{"compound": "MoAs2 (molybdenum diarsenide)", "space_group": "No. 4", "method": "DFT (r2SCAN)", "lattice constant a [Å]": 3.275, "lattice constant b [Å]": 5.324, "lattice constant c [Å]": 6.108, "density [g/cm³]": 7.958, "mean distance to the nearest neighbour [Å]": 2.466, "mean distance from As to its nearest neighbour [Å]": 2.405}
{"compound": "orthorhombic inverse perovskite Sr3SiO (001)", "system": "14.1 Å film", "method": "mBEEF", "remark": "doubtful: it includes the strain energy of another functional's geometry", "surface energy [J/m2]": 0.58}
{"compound": "CuCo6Ti5", "space_group": "No. 71", "method": "DFT (r2SCAN)", "density of states within about 0.4 eV of the Fermi level [states/eV per atom]": 0.841}
{"compound": "Sn7Ge6Si3", "space_group": "No. 6", "system": "Sn-site Pb (PbSn) (site 1 of 7), 1 in 14", "method": "PBE0-1/3", "remark": "doubtful: the cell isn't fully relaxed", "calculated widest gap near the Fermi level [eV]": 0.725, "calculated gap between filled and empty levels [eV]": 0.725}
{"compound": "WMoS2Se2", "space_group": "No. 10", "method": "rev-vdW-DF2", "onset of strong absorption (10 per μm) [eV]": 1.833, "reflectance at 589 nm [%]": 45.09, "refractive index at 589 nm": 4.953, "extinction coefficient at 589 nm": 0.800, "refractive index at 193 nm": 1.606, "extinction coefficient at 193 nm": 2.281}
{"compound": "InZn2LaMg (100)", "space_group": "No. 119", "system": "4.4 Å film", "method": "r2SCAN+D4+SOC", "density of states within about 0.2 eV of the Fermi level [states/eV per atom]": 0.991}
{"compound": "AuInTe2", "space_group": "Pbcn", "system": "neutral Te-on-In antisite, 32-atom cell, from the pure elements", "method": "r2SCAN+rVV10+SOC", "remark": "doubtful: it includes the strain energy of another functional's geometry", "formation energy [eV]": 2.15}
{"compound": "RbK3In4Sb4H4", "space_group": "R3m", "method": "PBEsol0", "remark": "doubtful: it includes the strain energy of another functional's geometry", "energy of mixing from KInSbH and RbInSbH in the R3m structure [meV/atom]": 0.258}
{"compound": "CdTlSb", "space_group": "No. 62", "method": "DFT (PBEsol)", "remark": "doubtful: it relaxed to a cell whose proportions differ from the given one's by over 8%", "volume [Å³/atom]": 27.8, "lab value": "volume 28.34 Å³/atom (diffraction)"}
{"compound": "CuMgSb", "space_group": "No. 36", "system": "Sb-site Bi (BiSb), 1 in 8", "method": "DFT-LDA", "density of states within about 0.4 eV of the Fermi level [states/eV per atom]": 0.180}
{"compound": "RhMgRbCl6", "space_group": "No. 149", "method": "DFT (PBEsol)", "bulk modulus [GPa]": 20}
{"compound": "NiCoMo2 (100)", "space_group": "No. 139", "system": "3.7 Å film", "method": "PBEsol+SOC", "remark": "doubtful: it includes the strain energy of another functional's geometry", "surface energy [J/m2]": 2.76}
{"compound": "Mn4TiHf", "space_group": "No. 216", "system": "Ti-site Zr (ZrTi), 1 in 4", "method": "PET-OMat-S (machine-learned potential)", "substitution energy [eV]": 0.22}
{"compound": "AlBiTe3 (001)", "space_group": "No. 11", "system": "21.4 Å film", "method": "DFT-LDA", "remark": "doubtful: the gap is so narrow that the bands may be crossed or inverted", "calculated smallest direct gap [eV]": 0.039}
{"compound": "Zn6Pt3Sr2 (10-10)", "space_group": "No. 189", "system": "13.3 Å film", "method": "SG4", "density of states within about 0.2 eV of the Fermi level [states/eV per atom]": 0.423}
{"compound": "Li2CuAsS4", "space_group": "I-42m", "system": "Cd substituting for Li, 1 in 8", "method": "DFT (r2SCAN)", "lattice constant a [Å]": 5.334, "lattice constant c [Å]": 11.12, "mean distance from the doped site to its 4 nearest neighbours [Å]": 2.519, "change in volume per atom [%]": 2.826}